First-principles data

At the GGA-PBEsol level, calcite CaCO3 in R-3c (+3% uniaxial strain along [0001]) (remark: without LO-TO splitting) shows a highest zone-center phonon frequency of 1427 cm-1. As measured, CaCO3 (calcite, R-3c) has a highest zone-centre phonon of 1440 cm⁻¹ (powder, film, micro-Raman). According to HSE06@PBE, KNO3 in R3m (at 4 GPa) has a computed band gap of 5.14 eV. At the GGA-PBEsol level, hcp Hf in P63/mmc (+4.5% shear strain between [1-100] and [11-20]) shows a phonon-limited resistivity at 300 K of 35.2 μΩ cm. Experiment gives unstrained Hf (P63/mmc) a resistivity of 32 μΩ cm (298 K). According to GGA-PBEsol, MoWCGe in #156 has a bulk modulus of 275 GPa. According to RPBE, ordered Cd0.5Hg0.5S in #156 has a formation energy of -0.59 eV/atom. At the LDA+SOC level, ordered In0.5Al0.5P0.75As0.25 in #156 shows a computed smallest direct gap of 1.139 eV. At the LAK level, CuBaSF in #129 shows a hole mass (harmonic mean over directions) of 1.263 m_e. According to r²SCAN, VTaC2 in #187 has a density of 8.923 g/cm³, a mean distance to the nearest neighbour of 2.073 Å, a lattice constant a of 3.591 Å, a lattice constant c of 4.264 Å and a mean distance from the V site to its 5 nearest neighbours of 2.097 Å. According to HSE, zinc-blende CdS in #216 has a computed smallest direct gap of 1.905 eV. Experimentally, CdS (F-43m) has a band gap of 2.48 eV (cubic). At the r²SCAN level, rock-salt NaBr (under biaxial strain of -0.5% in the (110) plane) shows a volume of 25.9 Å³/atom. When unstrained NaBr (Fm-3m) is measured, the volume is 26.65 Å³/atom (305 K, diffraction). According to PBEsol+D3, Al3SbAs2 in #119 has a volume of 24.9 Å³/atom. At the GGA-PBEsol level, rock-salt BaS in #225 (at p = 1 GPa) shows a bulk modulus of 51 GPa. As measured, BaS (Fm-3m) at ambient pressure has a bulk modulus of 55.6 GPa. At the GGA-PBEsol level, cubic GaP (at p = 0.5 GPa) shows a hole mass (harmonic mean over directions) of 0.209 m_e. In experiments on GaP (F-43m) at ambient pressure, the hole mass is 0.6 m_e (single value). At the r²SCAN level, CsCl-type RuTi (at p = 3 GPa) shows a density of states within about 0.2 eV of the Fermi level of 0.225 states/eV per atom, a mean Fermi velocity of 7.603 10⁵ m/s, a Drude plasma energy (mean over directions) of 4.812 eV and a resistivity times mean free path, ρλ (mean over directions) of 16.08 10⁻¹⁶ Ω m². According to EAM (force field), face-centered cubic Pt (under biaxial strain of +1.5% in the (001) plane) has an energy relative to the unstrained cell of 1.502 meV/atom and a mean in-plane stress, positive in tension of 0.984 GPa. At the GGA-PBE level, rock-salt LuS in #225 shows a volume of 19.5 Å³/atom. In experiments on it, the volume is 18.82 Å³/atom (diffraction). According to GGA-PBEsol, perovskite ZnKF3 in #221 has a bulk modulus of 80 GPa. Experimentally, ZnKF3 (Pm-3m) has a bulk modulus of 79.97 GPa (cubic perovskite, 295 K, adiabatic, from single-crystal elastic constants, ultrasonic pulse). At the GGA-PBEsol level, MoHfSi4 in #123 shows a lowest optical phonon at the zone centre (negative if imaginary) of 145.8 cm⁻¹, a resistivity from phonons at 300 K (in the basal plane) of 16.99 μΩ cm, a resistivity from phonons at 300 K (along c) of 33.52 μΩ cm, an electron-phonon coupling constant λ of 0.427 and an electrons' mean free path at 300 K of 9.673 nm. At the GGA-PBEsol level, rock-salt CaSe in Fm-3m (+2.25% uniaxial strain along [001]) shows a density of 3.852 g/cm³, a mean distance to the nearest neighbour of 2.925 Å, a shortest distance from Ca to its first shell of neighbours of 2.925 Å, a longest distance from Ca to its first shell of neighbours of 3.000 Å and a mean transverse strain of -0.300 %. In experiments on unstrained CaSe (cubic, Fm-3m), the density is 3.8 g/cm³ (298 K). At the GGA-PBE level, TaNbC2 in P-6m2 shows a density of states within about 0.2 eV of the Fermi level of 0.807 states/eV per atom and a mean Fermi velocity of 3.403 10⁵ m/s. At the GGA-PBEsol level, ε-TiH2 in I4/mmm shows a formation energy of -0.60 eV/atom. Experimentally, it has a formation enthalpy of -144.3 kJ/mol (298.15 K). According to r²SCAN, Al3CuAg in #156 has an elastic constant C33 of 204.2 GPa, an elastic constant C44 of 38.91 GPa, a Drude plasma energy (mean over directions) of 6.006 eV, a Drude plasma energy (in the basal plane) of 6.168 eV, a Drude plasma energy (along c) of 5.670 eV and a resistivity times mean free path, ρλ (mean over directions) of 14.13 10⁻¹⁶ Ω m². According to PW91, AgCs2SbCl6 double perovskite (at p = 2 GPa) has a hole mass (harmonic mean over directions) of 0.367 m_e. At the PET-OMAD-S (machine-learned potential) level, IrRh3 in Pm-3m shows a formation energy of -0.01 eV/atom. According to PBE+D4, Al in #225 (under biaxial strain of +0.75% in the (001) plane) has a density of states within about 0.2 eV of the Fermi level of 0.380 states/eV per atom, a mean Fermi velocity of 14.86 10⁵ m/s, a Drude plasma energy (mean over directions) of 12.43 eV, a Drude plasma energy (in the basal plane) of 12.49 eV, a Drude plasma energy (along c) of 12.29 eV and a resistivity times mean free path, ρλ (mean over directions) of 5.000 10⁻¹⁶ Ω m². In the lab, unstrained Al (Fm-3m) shows a plasma energy of 15.3 eV (Drude fit to optical data), a plasma energy of 14.9 eV, a plasma energy of 15.1 eV (Drude plasma energy) and a product of resistivity and mean free path of 7.6 10⁻¹⁶ Ω m² (single crystal, by Fuchs' model, residual resistivity against thickness). According to GGA-PBEsol, Al2CaS4 in #82 has a density of 2.396 g/cm³, a mean distance to the nearest neighbour of 2.335 Å, a lattice constant a of 6.281 Å, a lattice constant c of 7.809 Å and a mean distance from the Ca site to its 4 nearest neighbours of 2.824 Å. At the GGA-PBEsol level, AuScGe in #186 (at p = 10 GPa) shows a volume of 16.9 Å³/atom. As measured, AuScGe (P63mc) at ambient pressure has a volume of 18.34 Å³/atom (diffraction). According to HSE, B3N2As in #119 has a computed smallest direct gap of 1.896 eV. According to HSE06@PBE, chalcopyrite-type LiPN2 (under uniaxial strain of +1% in the [100] direction) has a computed band gap of 5.11 eV. At the PET-OMAD-S (machine-learned potential) level, Pt7Sb in #225 shows a formation energy of -0.10 eV/atom. At the GGA-PBEsol level, Ti2CGe MAX phase (ε = +1.5% along [0001], all other strain components zero) shows a resistivity from phonons at 300 K (in the basal plane) of 15.43 μΩ cm, a resistivity from phonons at 300 K (along c) of 19.57 μΩ cm, an electron-phonon coupling constant λ of 0.312 and an electrons' mean free path at 300 K of 8.547 nm. In experiments on unstrained Ti2CGe (211 MAX phase, P63/mmc), the resistivity is 30 μΩ cm (300 K). At the HSE level, zinc-blende ZnSe shows a computed smallest direct gap of 2.523 eV. Experiment gives it a band gap of 2.7 eV (p-type).